Calculated properties

1. Cu₂AgO₄ in Imma, (010)-plane biaxial strain: -1%: PET-OMat-S (machine-learned potential) V/N 13 Å³ per atom
2. Ti₂SiGeO₈ in I4̄m2: TPSS orientationally averaged effective hole mass (harmonic average) 2.221 m₀, optical transition energy (median) 5.614 eV
3. HgBaKSb in F4̄3m: r2SCAN meta-GGA optical transition energy (median) 2.136 eV
4. Cs2TlPO4 in Imm2: GW (G₀W₀@r²SCAN) calculated lowest direct bandgap 5.544 eV, optical transition energy (median) 12.34 eV
5. NiGe in P213: HSE06 hybrid DFT (remark: doubtful: it includes the strain energy of another functional's geometry) formation enthalpy -0.2 eV/atom
6. PdRuMn₆ in Pm3̄, lattice parameters set to V₆RuPd values: DFT (PBEsol) magnetization M 1.5 Bohr magnetons per atom
7. Co₆Nb₇ in R3̄m, P = 12 GPa: DFT (PBEsol) V/N 13 Å³ per atom
8. AgIr₃Ti₈ in P4/mmm: r2SCAN meta-GGA formation enthalpy -0.6 eV/atom
9. PdIn2 in I4/mcm: TM formation enthalpy -0.4 eV/atom
10. Li5PS in P4/mmm: r2SCAN meta-GGA orientationally averaged effective hole mass (harmonic average) 0.455 m₀
11. CaCuO2 in Cmmm, +0.5% uniaxial strain along [001]: r²SCAN+D3(BJ) mean density of states in a window of roughly ±0.2 eV centred on EF 0.273 states/eV per atom
12. Cu2CdSiS4 in Pmn21, at 7.5 GPa: DFT (PBEsol) optical transition energy (median) 5.353 eV
13. HgCuAgGeSe₄ in Ama2, -2.4% axial strain in the [100] direction: r2SCAN meta-GGA V/N 25 Å³ per atom
14. cobalt arsenide sulfide in P2/m: DFT (PBEsol) V/N 15 Å³ per atom [experimental value: CoAsS (Pca21): volume 14.51 Å³/atom (diffraction)]
15. TlFe₂S₂ in I4/mmm: HSE06 hybrid DFT calculated bandgap energy 0.0 eV
16. ScAuSn in P-62m: r2SCAN meta-GGA V/N 21 Å³ per atom [experimental value: ScAuSn (F-43m): volume 22.04 Å³/atom (diffraction)]